Ag2ZnSb (P2/m, #10) / r²SCAN+rVV10 / ΔHf 0.0 eV atom⁻¹
Fe2(S2)(SO4)2·22H2O (P-1, #2) / HSE06+D3 / ΔHf -1.1 eV atom⁻¹
BaCu3NbO5 (C2/m, #12) / r2SCAN meta-GGA / volume per atom 14 Å^3/atom
Co11Pt4Ge (I4/mmm, #139) / r2SCAN meta-GGA / modulus of rigidity (G) 79 GPa / Young's modulus E 212 GPa
perovskite barium zirconium sulfide (Pnma, #62), element: Ba / r²SCAN, harmonic / RMS displacement of Ba along one axis at 298 K (r2SCAN) 0.121 Å
Li2Fe(O2)(PO4) (P21/m, #11) / r²SCAN+U / ρ_calc 3.30 g cm⁻³
Ta3SiBi2 (Cm, #8) / r2SCAN meta-GGA / total magnetic moment per atom 0.0 μB per atom
Ti15FeC16 (Im-3m, #229) / r2SCAN meta-GGA / ΔHf -0.9 eV atom⁻¹
Fe6O11H4 (C2) / r²SCAN+U+rVV10 / highest magnetic moment on any atom 3.97 Bohr magnetons / μ_0M_s 0.00 T / magnetic energy difference ΔE = E_other − EFM (lowest-energy other order) -216 meV per magnetic atom
FeGa3O6 (P-6m2, #187) / HSE06 hybrid DFT / calculated minimum direct energy gap 3.25 eV [experiment: Ga1.5Fe0.5O3 (alloy, C2/m): smallest direct gap 3.68 eV (film, doped, optical transmission)]
LiMg3BiTe2 (Pmn21, #31), light: sun, lifetime: 1, gap: HSE06, bands: semilocal / AMSET (on r²SCAN's bands) / electron mobility (μe) of the cell's absorber 361.3 cm2/V·s / hole mobility (μh) of the cell's absorber 79.4 cm2/V·s
LaF (lanthanum monofluoride) (P-3m1, #164) / r2SCAN meta-GGA / highest magnetic moment on any atom 0.40 Bohr magnetons / μ_0M_s 0.00 T / Fermi-level spin polarization magnitude 1 % / magnetic energy difference ΔE = E_other − EFM (lowest-energy other order) -67 meV per magnetic atom